Compound	Space group	Case	Theory	Remark	Result	experimental value
K2S	Fm-3m	-	r2SCAN	-	formation energy per atom -1.3 eV/atom	formation enthalpy -91 kcal/mol (298 K)
sellaite (MgF2)	-	-	HSE06	the highest of several in any direction	ωLO(Γ) 617 cm⁻¹	-
BaAg2SnS4	I222	-	optB86b-vdW	-	formation energy per atom -0.8 eV/atom	-
Sm2Mn3Sb4S12	C2/m	-	PBEsol	4f moments left out	Mn spin moment 3.93 Bohr magnetons	-
α-Zn2BaAs2	Pnma	-	LDA	-	lattice parameter a 9.759 angstrom; lattice parameter b 4.163 angstrom; unit cell dimension c 10.656 angstrom	a = 10.01, b = 4.246, c = 10.91 Å (diffraction, on the paper's own axes)
antifluorite SnMg2	-	-	HSEsol	-	lattice parameter a 6.720 angstrom	a = 6.762 Å (300 K)
V2GeC MAX phase	-	-	BEEF-vdW	-	magnetic moment 0.0 μB per atom	-
CsCl-type CsBr	Pm-3m	-	HSEsol	-	clamped-ion dielectric permittivity ε(∞) 2.98	electronic permittivity 2.78 (CsCl structure, 290 K)
TlTaS3	Pnma	on the r2SCAN structure	r²SCAN with independent particles and HSE06's gap, where absorption reaches 1 per μm	-	calculated optical gap 1.31 eV	band gap 0.78 eV (chain structure of edge-sharing double octahedra, powder, optical measurement)
FeI2	P-3m1	-	r²SCAN, corrected for spin-orbit coupling	-	calculated energy band gap 0.0 eV	-
cubic AgCs2SbCl6	-	-	PBE	-	formation energy per atom -1.3 eV/atom	-
Mn2SiO4	Pnma	-	vdW-DF3-opt2	-	lattice parameter a 10.488 angstrom; lattice parameter b 6.243 angstrom; unit cell dimension c 4.903 angstrom	a = 10.601 Å (polycrystal, X-ray diffraction, on the paper's own axes)
BaKB5O9	P21/c	-	r2SCAN	-	energy of cohesion 6.45 eV/atom	-
beta-FeSe	P4/nmm	-	HSEsol	-	V/N 22 A^3/atom	volume 19.66 Å³/atom (295 K, diffraction)
Sm4GaSbS9	Aea2	-	revPBE+D3	-	V/N 22 A^3/atom	volume 22.52 Å³/atom (293 K, diffraction)
gamma-InSe	R3m	-	revPBE+D3	-	lattice parameter a 4.022 angstrom; unit cell dimension c 24.565 angstrom	a = 4 Å (rhombohedral, X-ray diffraction)
Ag2KSbS3	P-1	-	r²SCAN-L	-	formation energy per atom -0.5 eV/atom	-
Cs2Sb	Pnma	-	HSEsol	-	calculated energy band gap 0.8 eV	-
CrPdO2 delafossite	-	-	PBE+D3, Reuss's bound, as under hydrostatic pressure	-	bulk elastic modulus 160 GPa	-
stibnite-type Bi2S3	-	-	PBE0, Reuss's bound, as under hydrostatic pressure	-	bulk elastic modulus 20 GPa	bulk modulus 36.6 GPa
Heusler Pd2TiSn	Fm-3m	-	r²SCAN+D4	-	V/N 16 A^3/atom	-
Ca4LaO(BO3)3	Cm	-	vdW-DF-cx	-	formation energy per atom -3.1 eV/atom	-
Mn4Be3Si3O12S	P-43n	-	optB86b-vdW	-	G_iso 41.9 GPa; isotropic Young's modulus 112 GPa; isotropic transverse contraction ratio 0.339; C11 158 GPa; C12 95.0 GPa; C13 95.0 GPa	-
Mn5Si3O12	Ia-3d	-	r²SCAN+rVV10	-	calculated lowest direct bandgap 0.97 eV	-
OsGe2	C2/m	-	MS2	-	lattice parameter a 8.963 angstrom; lattice parameter b 3.074 angstrom; unit cell dimension c 7.641 angstrom; angle between the a and c axes 119.15 deg	-
zincblende ZnTe	-	-	LDA	without LO-TO splitting	top zone-centre optical mode 188 cm⁻¹	highest zone-centre phonon 177 cm⁻¹ (zinc blende, single crystal, 300 K, off-resonance Raman)
cubanite (Fe2CuS3)	-	-	AM05	it relaxed far from the starting structure; in its own antiferromagnetic order	magnetic moment 0.0 μB per atom	-
CrSi	P213	-	r²SCAN+D4	-	magnetic moment 0.3 μB per atom	-
WNiBa2O6	Fm-3m	-	LAK	-	longitudinal elastic wave velocity 5.60 km/s; speed of sound (shear) 3.07 km/s; characteristic Debye temperature Θ 424 K	-
Heusler SnCuRh2	Fm-3m	-	B3LYP	-	formation energy per atom -0.4 eV/atom	-
K2Ce(PO4)2	I41/amd	-	PBEsol	-	V/N 16 A^3/atom	volume 15.86 Å³/atom (diffraction)
GdFe3B4O12	R32	-	revPBE	-	lattice parameter a 9.693 angstrom; unit cell dimension c 7.782 angstrom	a = 9.52, c = 7.544 Å (trigonal huntite type, single crystal, 293 K, hexagonal setting, single-crystal X-ray diffraction)